crystal & space group & system & method & remark & volume [Å³ per atom] & observed \\
\hline
tetragonal SrWO$_4$ & - & +1.6% uniaxial strain along [110] & PBEsol & - & 14.5 & - \\
HfTiAsP & P$\bar{6}$m2, hexagonal & - & PBEsol & - & 17.0 & - \\
Si$_3$Ge$_2$Sn & I$\bar{4}$m2, tetragonal & -2.4% uniaxial strain along [001] & GFN1-xTB (tight binding) & - & 23.9 & - \\
TiSnTaSe$_6$ & P3m1, trigonal & - & HSE06+D3(BJ) & - & 21.7 & - \\
Ag2ZnSnSTe3 & Cm & - & PET-OMat-S (machine-learned potential) & - & 30.5 & - \\
Hf$_6$NiGa$_2$ & P$\bar{6}$2m, hexagonal & - & r²SCAN & - & 19.2 & - \\
Be3CdS3Se & R3m & - & r²SCAN & - & 17.5 & - \\
ScNbCo4 & F-43m & -1% biaxial strain in the (110) plane & rMS-RPBEl & - & 12.5 & - \\
SrBiO$_3$ & R$\bar{3}$, rhombohedral & - & PBEsol & - & 15.6 & SrBiO3 (P21/c): volume = 15.38 Å³/atom (diffraction) \\
TiMoTe$_4$ & Pmmn, orthorhombic & - & SCAN+rVV10 & - & 26.0 & - \\
Sc2Pb & P63/mmc & - & LDA & - & 22.0 & - \\
beta-Al$_2$TiO$_5$ & - & +0.75% biaxial strain in the (100) plane & r²SCAN & - & 10.2 & - \\
CsRbAgCl$_7$ & I$\bar{4}$m2, tetragonal & - & PET-MAD-S 1.6+D3(BJ) (machine-learned potential) & - & 30.0 & - \\
HfZrTiSe6 & P312 & at 1.5 GPa & rVV10 & - & 23.8 & - \\
MgTi2Ir & Fm-3m & - & AM05+SOC & - & 15.6 & - \\
HfW$_2$Si$_6$ & C222, orthorhombic & - & r²SCAN & - & 14.1 & - \\
CaCu3B & P4mm & - & HSE06 & - & 14.3 & - \\
SrAg$_2$In & F$\bar{4}$3m, cubic & - & vdW-DF3-opt2 & - & 23.8 & - \\
Ru$_3$CuAl$_2$ & P4/mmm, tetragonal & - & HSE06 & - & 13.0 & - \\
Sn$_2$GeSi$_2$ & R$\bar{3}$m, rhombohedral & -0.8% biaxial strain in the (0001) plane & PET-MAD-S 1.6 (machine-learned potential) & - & 25.9 & - \\
Mn$_2$As & P4/nmm, tetragonal & +3% uniaxial strain along [100] & PBEsol & - & 13.1 & unstrained Mn2As (P4/nmm): volume = 14.86 Å³/atom (diffraction) \\
Si2SSe3 & Cm & - & PET-OMAD-S+D3(BJ) (machine-learned potential) & doubtful: it relaxed to a cell whose proportions differ from the given one's by over 8% & 24.2 & - \\
VB & Pnma & - & r²SCAN & - & 9.0 & VB (Cmcm): volume = 9.43 Å³/atom (diffraction) \\
Hg$_2$Zn$_3$STe$_4$ & R3m, rhombohedral & - & LDA & - & 28.6 & - \\
GaAl3N3P & Amm2 & - & AM05 & - & 12.7 & - \\
2H-TaSe$_2$ & - & +1.6% uniaxial strain along [1-100] & rev-vdW-DF2 & - & 22.8 & unstrained TaSe2 (P63/mmc): volume = 21.58 Å³/atom (diffraction) \\
BaY & Pmmn, orthorhombic & - & PBEsol & - & 38.9 & - \\
WRu$_3$Si$_2$ & P4/mmm, tetragonal & - & PBEsol & - & 13.0 & - \\
Fr2YInI6 & Fm-3m & - & LDA+SOC & - & 45.6 & - \\
Ag4Ge2TeS5 & Cm & - & r²SCAN & - & 23.8 & - \\
RbCsTe & P4/nmm, tetragonal & - & r²SCAN & - & 51.1 & - \\
TaVPt6 & Cmmm & +2.4% biaxial strain in the (001) plane & HSE12s & - & 15.7 & - \\